Simulation summary

Compound	Symmetry	System	Theory	Remark	Result	experimental value
π-tin selenide	P213, #198	-	PBEsol	-	magnetic moment 0.0 μB per atom	-
tetragonal Cu2MnGe	I4/mmm, #139	(112) facet	r2SCAN	-	surface energy 0.9 J/m²	-
orthorhombic Y2BeO4	Pnma, #62	-	r2SCAN	-	magnetic moment 0.0 μB per atom	-
triclinic Ca4CoHf6Ti5O27F	P1, #1	-	r2SCAN+rVV10	-	bulk modulus 176 GPa	-
hexagonal ThIr3B2	P6/mmm, #191	-	r2SCAN	-	density 16.49 g/cm³; energy above competing phases 23 meV/atom; cohesive energy 7.36 eV/atom; states at Fermi level 0.31 per eV per atom	-
Sm9Ga4	I4/m	-	r2SCAN	-	density 7.49 g/cm³; energy above competing phases 1 meV/atom; states at Fermi level 0.74 per eV per atom	-
monoclinic TlBiO2	P2/c, #13	-	rev-vdW-DF2	-	formation energy -1.0 eV per atom	-
monoclinic Cu2MnSnO4	P2/m, #10	(11-1) facet	r2SCAN+U	-	surface energy 0.8 J/m²	-
beta-platinum dioxide	-	-	r2SCAN	-	bulk modulus 237 GPa	PtO2 (Pa-3): bulk modulus 314 GPa
cubic HfTi3N4	Pm-3m, #221	spin-orbit: if heavy	Eliashberg theory (on r2SCAN's linear response, with PBEsol's spin-orbit correction)	-	superconducting temperature by isotropic Eliashberg theory 13.9 K; superconducting temperature by anisotropic Eliashberg theory in r2SCAN, with any correction for spin-orbit coupling 14.4 K; electron-phonon coupling λ 0.87; logarithmic mean energy of the phonons that couple in r2SCAN, with any correction for spin-orbit coupling 27.5 meV; Sommerfeld coefficient γ in r2SCAN, with any correction for spin-orbit coupling 14.69 mJ/(mol K²); London penetration depth without defects 35 nm	-
rhombohedral ZrNb7	R-3m, #166	(11-23) facet	r2SCAN	-	surface energy 2.1 J/m²	-
trigonal SiB2O5	P3121, #152	-	r2SCAN	-	density 2.53 g/cm³; energy above competing phases 16 meV/atom; cohesive energy 6.61 eV/atom	-
hexagonal WMoSe2S2	P-6m2, #187	(10-14) facet	r2SCAN+rVV10	may be polar	surface energy 1.2 J/m²	-
rhombohedral GeS (germanium monosulfide)	R-3m, #166	-	r2SCAN+D4	-	volume 21 Å³ per atom	GeS (Pnma): volume 20.54 Å³/atom (diffraction)
monoclinic Sc2O2Te	C2/c, #15	-	r2SCAN	-	volume 17 Å³ per atom	-
anatase HfO2	I41/amd	-	G0W0@r2SCAN (with r2SCAN's spin-orbit coupling added)	-	calculated least direct gap by G0W0 with spin-orbit coupling 7.07 eV; calculated excess of the least direct gap over the band gap by G0W0 with spin-orbit coupling 0.19 eV	-
Mn3Al4Ge2	Fdd2	-	r2SCAN	-	largest atomic moment 2.97 μB; magnetisation 0.00 T; size of the spin polarisation at Fermi level 0.00 %; lead of parallel spins over the best other order -126 meV per magnetic atom	-
tetragonal NaCd2AlTe4	I-42m, #121	gap: HSE06, wavelength: 248, period: 100, width: 30, height: 150	Meep, on r2SCAN with the gap of HSE06	-	wire-grid extinction ratio at 248 nm 48.1 dB; wire-grid transmittance at 248 nm 41 %	-
monoclinic Ga2Ti2O7	C2/m, #12	-	HSE06	-	calculated least direct gap 4.19 eV	-
monoclinic FeF4 (iron tetrafluoride)	C2/c, #15	temperature: 300	r2SCAN+U	without scattering by spins	lattice thermal conductivity in its best direction at 300 K by the Boltzmann equation in r2SCAN+U 2.08 W/(m K); mean lattice thermal conductivity with one isotope of each element at 300 K by the Boltzmann equation in r2SCAN+U 1.59 W/(m K); lattice thermal conductivity along a at 300 K by the Boltzmann equation in r2SCAN+U 2.04 W/(m K); lattice thermal conductivity along b at 300 K by the Boltzmann equation in r2SCAN+U 0.88 W/(m K); lattice thermal conductivity along c at 300 K by the Boltzmann equation in r2SCAN+U 1.85 W/(m K)	-
monoclinic Pm5Ni2	C2/c, #15	-	r2SCAN	-	density 7.39 g/cm³; energy above competing phases -2 meV/atom; states at Fermi level 0.99 per eV per atom	-
trigonal KLi2YP2	P-3m1, #164	-	r2SCAN+rVV10	-	shear modulus 34 GPa; Young's modulus 80 GPa	-
monoclinic Zr4TiSnO12	P21, #4	(21-1) facet	r2SCAN	-	surface energy 1.3 J/m²	-
monoclinic LiSbO2	C2/c, #15	-	r2SCAN+rVV10	-	volume 14 Å³ per atom	-
rhombohedral InAl4Bi2Sb3	R3m, #160	-	HSE06+D3	-	calculated least direct gap 1.12 eV; energy above competing phases 56 meV/atom	-
hexagonal YPd2Ga3	P6/mmm, #191	-	r2SCAN	-	calculated band gap 0.0 eV	-
monoclinic Tl4HgNb2O8	C2/m, #12	-	HSE06	-	volume 23 Å³ per atom	-
monoclinic Ca2ZnSb2	Pm, #6	-	r2SCAN	-	volume 28 Å³ per atom	-
orthorhombic LiVO3 (lithium metavanadate)	Pbcn, #60	-	r2SCAN, of the electrons alone, at long wavelengths	-	birefringence 0.189; refractive index 1.900	-
tetragonal CaPb5	P4/mmm, #123	(001) facet	r2SCAN	-	work function 3.7 eV	-
orthorhombic Cr4TiMoN6	Pmmn, #59	-	a learned potential, on a structure that the potential relaxed and DFT didn't	-	volume by a learned potential, on a structure that it relaxed and DFT didn't 9.13 Å³ per atom; formation energy by a learned potential, on a structure that it relaxed and DFT didn't -0.721 eV per atom; energy above rivals by a learned potential, on a structure that it relaxed and DFT didn't 16 meV per atom	-
cubic MgFeH3	Pm-3m, #221	(110) facet	r2SCAN	-	surface energy 1.1 J/m²	-